Computed values

GGA-PBEsol gives Rh5B4 [P63/mmc] (at 6 gigapascals) a volume change of -2.058 %.
GGA-PBE gives ZrTaGe2 [Pmmm] a bulk elastic modulus of 130 GPa.
GGA-PBE gives CoIr2Si6 [Immm] an E_f of -0.46 eV per atom.
GGA-PBEsol predicts that MnFePtCo [Pmmm] has a mean atomic volume of 12.0 Å^3/atom.
PW91 gives InGaAl2Sb4 [P-4m2] a CBM effective mass of 0.03 m₀.
LDA predicts that MgSiO3 [C2/m] has a smallest first-neighbour distance of silicon of 1.592 Å and a longest Si bond length in the first coordination shell of 1.697 Å.
rev-vdW-DF2 gives Ge2Bi2Te5 [R3m] a mean atomic volume of 31.8 Å^3/atom.
HSE gives Nb2O5 [Pbam] (-0.5% uniaxial strain along [010]) a calculated band-gap energy of 4.00 eV. Measurements on unstrained Nb2O5 (amorphous) find a band gap of 3.4 eV.
HSE06@PBE predicts that HfZrO4 [Pmmn] has a calculated smallest direct gap of 6.305 eV.
r²SCAN predicts that VN [P63/mmc] (biaxially strained by -3% in the (0001) plane, cell otherwise fixed) (remark: without LO-TO splitting) has a highest-frequency Γ mode without LO–TO splitting of 656 cm^-1.
r²SCAN gives rhombohedral GeTe (remark: without LO-TO splitting) a highest-frequency Γ mode without LO–TO splitting of 158 cm^-1. Experimentally, it has a highest zone-centre phonon of 127 cm⁻¹ (rhombohedral ferroelectric, Raman scattering).
GGA-PBE gives NaLaBiI [P4/mmm] an E_f of -1.09 eV per atom.
r²SCAN predicts that Mn2CoNi [Pmmm] (at 4 gigapascals) has a calculated band-gap energy of 0.00 eV.
GGA-PBE predicts that FeSi [Pm-3m] has an E_f of -0.47 eV per atom. Experiment gives FeSi (P213) a formation enthalpy of -0.408 eV/atom (293 K, aluminium solution calorimetry).
HSE06@PBE predicts that Cs2NaYCl6 [Fm-3m] (at 1.5 gigapascals) has a calculated band-gap energy of 6.66 eV.
GGA-PBE gives Na2Bi2SO3 [Imm2] (at 4 gigapascals) a mean atomic volume of 19.0 Å^3/atom.
GGA-PBEsol predicts that YScGa2O6 [P-3m1] (-3% isotropic strain within the (10-10) plane) has a mean atomic volume of 11.3 Å^3/atom.
rSCAN predicts that PdNi [Pm-3m] (remark: doubtful: it includes the strain energy of another functional's geometry) has an energy per atom referenced to the C2/m structure of 39.77 meV per atom.
r2SCAN+D3(BJ) gives ZnSiN2 [P-6m2] an electronic DOS in a window of about ±0.2 eV centered on the Fermi energy of 0.256 states/eV per atom and a mean Fermi velocity ⟨vF⟩ of 5.124 10⁵ m/s.
GGA-PBEsol gives GaAl3As3Sb [Pmm2] a mean atomic volume of 24.4 Å^3/atom.
LDA gives NbW2MoS8 [P3m1] (biaxially strained by -3% in the (0001) plane, cell otherwise fixed) an electronic DOS in a window of about ±0.4 eV centered on the Fermi energy of 0.193 states/eV per atom.
PET-OMat-S (machine-learned potential) predicts that MnRu2Co [P3m1] has a C44 of 130.1 GPa, a Poisson's ratio (Hill) of 0.259, a longitudinal wave velocity of the polycrystalline aggregate of 6.480 km s⁻¹, a polycrystalline shear wave velocity of 3.693 km s⁻¹ and a ΘD (elastic) of 529.8 K.
GGA-PBEsol predicts that cubic CdF2 (-1.2% isotropic strain within the (001) plane) (remark: without LO-TO splitting) has a highest-frequency Γ mode without LO–TO splitting of 318 cm^-1. Measurements on unstrained CdF2 (Fm-3m) find a highest zone-centre phonon of 315 cm⁻¹ (300 K, Raman scattering).
LDA predicts that rock-salt InSe [Fm-3m] has a mean atomic volume of 23.9 Å^3/atom.